Simulation summary

r²SCAN gives Ra8Hg4Sn3Bi (space group P4/mmm) an average volume per atom of 41.1 Å3/atom.
r²SCAN gives monoclinic TiTa₃C₂ (space group Pm) an average volume per atom of 13.6 Å3/atom.
r²SCAN+U predicts that monoclinic CuTa₂O₆ (space group C2/m) has an average volume per atom of 11.8 Å3/atom.
optB86b-vdW gives TiAg2 (space group P-3m1) an average volume per atom of 16.9 Å3/atom.
r²SCANh gives triclinic Sc₄Sb₄SeS₁₁ (space group P1) an average volume per atom of 22.9 Å3/atom.
r²SCAN gives cubic Pd₇Ge (space group Fm-3m) an average volume per atom of 14.8 Å3/atom.
HSE06+D3 predicts that hexagonal MoTe₂ (space group P6₃/mmc) has an average volume per atom of 23.6 Å3/atom. As measured, it has a volume of 24.96 Å³/atom (diffraction).
r²SCAN predicts that monoclinic Sc₃Zr₃TaN₈ (space group C2/m) has an average volume per atom of 12.2 Å3/atom.
r²SCAN+rVV10 predicts that tetragonal La₂ThO₄Te (space group P4/mmm) has an average volume per atom of 19.1 Å3/atom.
r²SCAN+rVV10 predicts that orthorhombic PbSn (space group Immm) has an average volume per atom of 29.4 Å3/atom.
r²SCAN+rVV10 gives trigonal Ba₂PtIn₂BiAs₂ (space group P3m1) an average volume per atom of 30.9 Å3/atom.
r²SCAN gives cubic Ag₃VSe₄ (space group P-43m) an average volume per atom of 29.3 Å3/atom.
r²SCAN+rVV10 predicts that tetragonal InAlP₂ (space group P-42c) has an average volume per atom of 22.8 Å3/atom.
r²SCAN gives tetragonal AgGaSi₂As₄ (space group I-4) an average volume per atom of 22.3 Å3/atom.
r²SCAN+rVV10 predicts that orthorhombic LiGe₂Br₅ (space group Imm2) has an average volume per atom of 27.7 Å3/atom.
r²SCAN+rVV10 gives rhombohedral MoNS (space group R-3m) an average volume per atom of 13.6 Å3/atom.
GGA-PBEsol predicts that trigonal Ti₄Si₂N₇ (space group P-3m1) has an average volume per atom of 9.9 Å3/atom.
r²SCAN+U gives tetragonal Cu₂MgO₄ (space group I4₁/a) an average volume per atom of 9.6 Å3/atom.
r²SCAN gives cubic Ir₃Ga₃Ge₄ (space group Im-3m) an average volume per atom of 16.6 Å3/atom.
r²SCAN predicts that orthorhombic Cs₃Ti₂S₂Br₇ (space group Cmcm) has an average volume per atom of 33.4 Å3/atom.
r²SCAN predicts that rhombohedral Mg₃Sc₄O₈ (space group R-3m) has an average volume per atom of 10.9 Å3/atom.
r²SCAN predicts that rhombohedral ScMo(BO₃)₂ (space group R-3) has an average volume per atom of 10.0 Å3/atom.
r²SCAN predicts that rhombohedral Sc₃Mg₁₀N₂ (space group R-3m) has an average volume per atom of 19.8 Å3/atom.
HSE06 predicts that monoclinic SrMn₃O₄ (space group P2/m) has an average volume per atom of 12.4 Å3/atom.
r²SCAN gives NbRu3C (space group Pm-3m) an average volume per atom of 13.1 Å3/atom.
r²SCAN+U+rVV10 gives RbMnZrF7 (space group Cmcm) an average volume per atom of 14.9 Å3/atom. Measurements on RbMnZrF7 (P21/m) find a volume of 15.07 Å³/atom (293 K, diffraction).
HSE06 predicts that rhombohedral Li₃Zr₄Ni₄In₃Pb (space group R3m) has an average volume per atom of 16.5 Å3/atom.
r²SCAN gives rhombohedral ZnSiF₆ (space group R-3) an average volume per atom of 11.0 Å3/atom.
r²SCAN gives tetragonal PbTa₂O₆ (space group P4/mmm) an average volume per atom of 13.8 Å3/atom.
GGA-PBEsol gives hexagonal BaBeGe (space group P6₃/mmc) an average volume per atom of 23.9 Å3/atom.
r²SCAN predicts that monoclinic Ba₃Al₈SnTe₁₆ (space group C2) has an average volume per atom of 35.5 Å3/atom.
r²SCAN gives TiSe (space group P63/mmc) an average volume per atom of 17.3 Å3/atom. As measured, TiSe (Pnma) has a volume of 17.56 Å³/atom (diffraction).